Calculations on C<sub>22</sub>H<sub>25</sub>Br<sub>2</sub>NO<sub>2</sub>S<sub>2</sub>Sn (P-1, #2) with rVV10 yield an atomic volume of 11 Å^3/atom.

With r2SCAN meta-GGA, we obtain for NiSnN<sub>2</sub> (I-42d, #122) a crystallographic density D<sub>x</sub> of 6.679 g/cm^3, an avg. NN distance r<sub>NN</sub> of 1.987 Å, a lattice parameter along the a axis of 4.628 Å, a c lattice constant of 9.536 Å and an average distance from the Ni site to its 4 nearest neighbors of 1.947 Å.

Calculations on Mo3Co2NiSi3 (P3m1) with r2SCAN meta-GGA yield a bulk modulus B<sub>0</sub> of 204 GPa.

Calculations on UCo2P2 (P4/nmm) with HSE06 hybrid DFT (remark: doubtful) yield an atomic volume of 14 Å^3/atom.

Calculations on Cs<sub>2</sub>NaCoC<sub>6</sub>N<sub>6</sub> (Fm-3m, #225) with PET-OMat-S (machine-learned potential) yield a softest optical mode frequency at q = 0 (negative if unstable) of -71.17 cm-1.

Calculations on Sr<sub>2</sub>NiCu (P6<sub>3</sub>/mmc, #194) with HSE06 hybrid DFT yield an atomic volume of 31 Å^3/atom.

With r2SCAN meta-GGA, we obtain for K<sub>4</sub>WO<sub>5</sub> (I4, #79) ((110)-plane biaxial strain: -1%) a CBM effective mass of 0.82 m0.

With GGA-PBEsol, we obtain for calcium oxide (Pm-3m, #221) (at 6 gigapascals) a CBM effective mass of 0.55 m0. In experiments on CaO (phase not stated) at ambient pressure, the electron mass is 0.68 m_e (700 to 800 K, polaron, Hall mobility).

Calculations on ordered Mg<sub>0.5</sub>Cd<sub>0.25</sub>Zn<sub>0.25</sub>S (P3m1, #156) (P3m1 ordered phase, 10% dissimilar pairs) with PET-OMAD-S (machine-learned potential) yield an atomic volume of 22 Å^3/atom.

Calculations on FePtF<sub>6</sub> (P-31c, #163) ((0001)-layered antiferromagnetic order) with mBEEF yield a calculated bandgap of 0.0 eV.

Calculations on LiAuCl<sub>2</sub> (R-3m, #166) with r2SCAN meta-GGA yield an atomic volume of 21 Å^3/atom.

Calculations on Ag<sub>2</sub>Hg<sub>2</sub>TiS<sub>4</sub> (I-42m, #121) with r2SCAN meta-GGA yield a softest optical mode frequency at q = 0 (negative if unstable) of -58.64 cm-1.

Calculations on BeCdGe<sub>2</sub>As<sub>4</sub> (I-42m, #121) with PET-MAD-S 1.6 (machine-learned potential) (remark: without LO-TO splitting) yield a top zone-centre optical mode of 507 cm-1.

With r2SCAN meta-GGA, we obtain for Y<sub>3</sub>Sb<sub>2</sub>Bi (P-3m1, #164) a crystallographic density D<sub>x</sub> of 6.531 g/cm^3, an avg. NN distance r<sub>NN</sub> of 3.115 Å, a lattice parameter along the a axis of 4.413 Å, a c lattice constant of 21.68 Å and an average distance from the Sb site to its 6 nearest neighbors of 3.110 Å.

With GGA-PBEsol, we obtain for FeCo3Al2 (P4/mmm) an E<sub>f</sub> of -0.4 eV atom⁻¹.

With SevenNet-l3i5 (machine-learned potential), we obtain for MnCu<sub>14</sub>Al (P4/mmm, #123) a softest optical mode frequency at q = 0 (negative if unstable) of 91.63 cm-1.

With HSE06 hybrid DFT, we obtain for AgInS2 (R-3m) a calculated bandgap of 0.9 eV. In experiments on AgInS2 (chalcopyrite, I-42d), the band gap is 1.9 eV (direct, at unspecified low temperature, electroreflectance).

With BEEF-vdW, we obtain for MnRh<sub>2</sub>Cd<sub>4</sub> (P4/mmm, #123) a net magnetization of 0.0 μB per atom.

With GGA-PBEsol, we obtain for PbBF<sub>5</sub> (Pmn2<sub>1</sub>, #31) an atomic volume of 12 Å^3/atom.

With r2SCAN+D3(BJ), we obtain for Li2TiI6 (P-31m) (remark: doubtful) a CBM effective mass of 2.27 m0.

Calculations on SrLu<sub>2</sub>HfO<sub>6</sub> (R-3, #148) ((0001) plane strained biaxially by +2%, remaining dimensions unchanged) with HSE06 hybrid DFT yield a CBM effective mass of 0.43 m0.

With r2SCAN meta-GGA, we obtain for Ta<sub>2</sub>Co (I4/mcm, #140) an atomic volume of 15 Å^3/atom. As measured, Ta2Co (I4/mcm) has a volume of 15.49 Å³/atom (diffraction).

With SevenNet-0 (machine-learned potential), we obtain for wurtzite manganese telluride ((10-10)-plane biaxial strain: -1%) (remark: not the ground state) an energy difference ΔE with respect to the unstrained lattice of 0.706 meV/atom and a ⟨σ<sub>∥</sub>⟩ (tension positive) of -0.360 GPa.

With r2SCAN+D3(BJ)-ATM, we obtain for Sc4CSeS2 (Cccm) an atomic volume of 17 Å^3/atom.